First-principles data

## lead tetraborate (space group Pmn21, #31)
PET-OMat (a learned potential that was trained on PBE), at its own relaxed structure and not DFT's results
volume: 8.8 Å³/atom
lab value: volume = 8.58 Å³/atom (293 K, diffraction)

## hexagonal yttrium orthoaluminate
LDA results
volume: 11.4 Å³/atom
lab value: volume = 12.34 Å³/atom (diffraction)

## pyrochlore Ta2Sn2O7
HSE06 results
volume: 13.6 Å³/atom
lab value: volume = 13.08 Å³/atom (diffraction)

## otavite (cadmium carbonate)
PBE results
volume: 12.0 Å³/atom
lab value: volume = 11.39 Å³/atom (diffraction)